copper indium telluride (space group R3m, #160) by PET-MAD-S 1.6 (machine-learned potential) → volume 30 Å³ per atom [measured: CuInTe2 (I-42d): volume 29.33 Å³/atom (diffraction)]
Cs3Ag2I (space group C2/c, #15) by SevenNet-l3i5 (machine-learned potential) → volume 62 Å³ per atom
Ta2Nb (space group P-3m1, #164) by PBEsol → volume 18 Å³ per atom
Au4In3Sb3 (space group P3m1, #156) by MACE-MPA-0 (machine-learned potential) → volume 25 Å³ per atom
K2ZrCl4Br2 (space group I4/m, #87) by PBEsol → volume 29 Å³ per atom
BaMgAg (space group Fmmm, #69) by PET-OMat-S (machine-learned potential) → volume 32 Å³ per atom
Cd3Al2GaBi3Te3 (space group Cm, #8) by SevenNet-l3i5 (machine-learned potential) → volume 35 Å³ per atom
La2Zn6Ge3 (space group P-62m) by r2SCAN → volume 19 Å³ per atom [measured: volume 19.41 Å³/atom (diffraction)]
Ra2IBr7 (space group P1, #1) by r2SCAN → volume 37 Å³ per atom
Ru5Ge (space group P2/m, #10) by r2SCAN → volume 14 Å³ per atom
LaCoGeN (space group P4/nmm) by PET-OMat-S (machine-learned potential) → volume 16 Å³ per atom
L12 AuCu3 by LDA → volume 12 Å³ per atom [measured: volume 13.08 Å³/atom (diffraction)]
CdHgS2 (space group P-4m2) by HSE06 → volume 26 Å³ per atom
Ti2Ni2Al (space group P4/mbm) by r2SCAN → volume 14 Å³ per atom
TaRuRh2 (space group Cmcm, #63) by HSEsol → volume 14 Å³ per atom
Na2MgZrSe4 (space group P2/m, #10) by Hartree-Fock → volume 25 Å³ per atom
Nb2Pd2SiGe (space group Pmn21) by r2SCAN → volume 15 Å³ per atom
strontium carbonate (space group P2_1/m, #11) by SevenNet-l3i5 (machine-learned potential) → volume 14 Å³ per atom [measured: SrCO3 (Pnma): volume 12.76 Å³/atom (diffraction)]
YPd2Sn (space group P6_3/mmc, #194) by PBEsol → volume 20 Å³ per atom [measured: YPd2Sn (Fm-3m): volume 18.96 Å³/atom (diffraction)]
Hf6FeSn2 (space group P-62m) by HSE06 → volume 21 Å³ per atom
Ru3Pd3Al4Ga2 (space group C2/m) by PBEsol → volume 14 Å³ per atom
SbH4I (space group P4/nmm, #129) by vdW-DF3-opt2 → volume 17 Å³ per atom
Hf3ZrMn4Rh4Ge4 (space group P-43m) by PBEsol → volume 14 Å³ per atom
CsKO8Cl2 (space group R-3m, #166) by r2SCAN → volume 17 Å³ per atom
BaSr3Cu4O8 (space group Cm) by PBEsol → volume 15 Å³ per atom
BaCa7Pb16 (space group Pm, #6) by r2SCAN → volume 32 Å³ per atom
BeZn3Se4 (space group I-42m) by HSE06 → volume 21 Å³ per atom
YHfTiRh3 (space group I4/mmm, #139) by PBEsol → volume 17 Å³ per atom
Mg3AuAg2 (space group P4/mmm, #123) by PET-OMAD-S (machine-learned potential) → volume 18 Å³ per atom
HfCu2 (space group P6/mmm) by MACE-MPA-0 (machine-learned potential) → volume 15 Å³ per atom
Ni10HgAu (space group C2/m, #12) by r2SCAN (remark: doubtful) → volume 12 Å³ per atom
Ti2CrAg (space group P4/mmm) by r2SCAN → volume 15 Å³ per atom